Calculated properties

K2O4Rb2Rh (C2/m, monoclinic) was studied in r2SCAN meta-GGA, where its mean electron effective mass equals 13.00 m_e.
Ge2NSc4 (I4/mmm, tetragonal) was studied in r2SCAN meta-GGA, where its mean Bader basin volume (Sc) equals 11.5 Å³, its mean Bader basin volume (Ge) equals 34.3 Å³ and its mean Bader basin volume (N) equals 13.4 Å³.
Within r2SCAN+rVV10, NaLiPo (P4/nmm) is found to have a distance to the next valence band of 0.00 eV.
119Sn Mössbauer spectroscopy of Ca2S5Sn2 (Cmc2_1, orthorhombic) was studied in r2SCAN+rVV10, where its mean isomer shift against CaSnO3 or SnO2 equals 2.41 mm/s.
Within r2SCAN meta-GGA, BrCl3Pd (P1, triclinic) is found to have a r2SCAN gap without the coupling of 0.60 eV.
VNi6Ge (P4/mmm) was studied in r2SCAN meta-GGA, where its volume equals 10.9 Å³/atom.
Chevrel-phase Mo6S8Sn was studied in r2SCAN meta-GGA, where its volume equals 18.9 Å³/atom. Experiment gives Mo6S8Sn (R-3) a volume of 18.43 Å³/atom (diffraction).
AsBa2BiZn (Cmc2_1, orthorhombic) was studied in r2SCAN+rVV10, where its electrons per atom (filled shells, Ba 5p) equals 6.0, its band centre from the Fermi level (filled shells, Ba 5p) equals -13.76 eV, its electrons per atom (filled shells, Zn 3d) equals 10, its band centre from the Fermi level (filled shells, Zn 3d) equals -7.47 eV, its electrons per atom (filled shells, Bi 6s) equals 1.8 and its band centre from the Fermi level (filled shells, Bi 6s) equals -10.24 eV.
Within r2SCAN meta-GGA, CuFe2Pd9 (P4/mmm, tetragonal) is found to have a formation energy of -0.12 eV/atom.
FePt14V (P4/mmm, tetragonal) was studied in r2SCAN meta-GGA, where its magnetisation equals 0.31 T and its spin polarisation at Fermi level equals 4 %.
Within r2SCAN meta-GGA, Al3Ca2Rh2 (C2/m, monoclinic) is found to have a states at the Fermi level of 0.41 per eV per atom.
MgIrPdSn (F-43m) was studied in r2SCAN meta-GGA, where its wavelength (dip in reflectance) equals 440 nm and its reflectance (dip in reflectance) equals 32 %.
Within r2SCAN shifted to the HSE06 gap, Hf15O31Sr (P1, triclinic) is found to have a refractive index at 589 nm (at 37° from b) of 2.05, a refractive index at 589 nm (at 48° from c) of 2.09 and a refractive index at 589 nm (at 42° from c) of 2.10.
Cs4F10Pb3 (I4/mmm, tetragonal) was studied in r2SCAN meta-GGA, where its electrons per atom (filled shells, Cs 5p) equals 5.9, its band centre from the valence band top (filled shells, Cs 5p) equals -8.01 eV, its electrons per atom (filled shells, Pb 6s) equals 1.9, its band centre from the valence band top (filled shells, Pb 6s) equals -5.69 eV, its electrons per atom (filled shells, Pb 6p) equals 0.7 and its band centre from the valence band top (filled shells, Pb 6p) equals -4.68 eV.
Within r2SCAN+U, F6Fr2NaV (C2/m, monoclinic) is found to have an electron density of states mass of 19 m_e, an effective density of conduction states at 300 K of 2.1e+21 per cm³, a distance to the next conduction band of its spin of 0.14 eV, a distance to the conduction bottom of the other spin of 1.25 eV, a hole density of states mass of 20 m_e and an effective density of valence states at 300 K of 2.2e+21 per cm³.
Within r2SCAN meta-GGA, La7Pt4Rh (Cm, monoclinic) is found to have a mean Bader basin volume (La) of 25.4 Å³, a mean Bader basin volume (Rh) of 31.6 Å³ and a mean Bader basin volume (Pt) of 35.5 Å³.
MgSO4 (Pnma) was studied in r2SCAN meta-GGA, where its mean electron effective mass equals 0.51 m_e.
Tl2SiS3 (P-1) was studied in r2SCAN+rVV10, where its gap slope with pressure equals -136 meV/GPa, its computed gap slope with log volume equals 2.90 eV, its computed least direct gap slope with log volume equals 2.42 eV and its hydrostatic bulk modulus equals 21.3 GPa.
Cd4KP3 (R-3m, rhombohedral) was studied in r2SCAN meta-GGA, where its electron mass (in the ab plane) equals 0.070 m_e and its electron mass (along c) equals 0.33 m_e.
AsB2La3Rh9 (P-3m1, trigonal) was studied in r2SCAN meta-GGA, where its mean Bader basin volume (La) equals 19.2 Å³, its mean Bader basin volume (Rh) equals 18.3 Å³, its mean Bader basin volume (B) equals 6.7 Å³ and its mean Bader basin volume (As) equals 14.5 Å³.
B2CoFe2 (Immm, orthorhombic) was studied in r2SCAN meta-GGA, where its mean Bader charge (Fe) equals 0.60 e, its mean Bader charge (Co) equals -0.14 e and its mean Bader charge (B) equals -0.53 e.
LiBeN2H5F4 (lithium hydrazinium fluoroberyllate) (Pna2_1, orthorhombic) was studied in r2SCAN meta-GGA, where its mean electron effective mass equals 1.10 m_e.
Within r2SCAN+rVV10, Cl6IRb (C2/c, monoclinic) is found to have an elastic constant (C11) of 29.9 GPa, an elastic constant (C12) of 8.4 GPa, an elastic constant (C13) of 9.4 GPa, an elastic constant (C22) of 24.0 GPa, an elastic constant (C23) of 8.8 GPa and an elastic constant (C33) of 31.1 GPa.
Within r2SCAN meta-GGA, YSc4Al2 (R-3m) is found to have a nearest neighbours (Sc–Al) of 2.81 Å and a nearest neighbours (Y–Al) of 3.11 Å.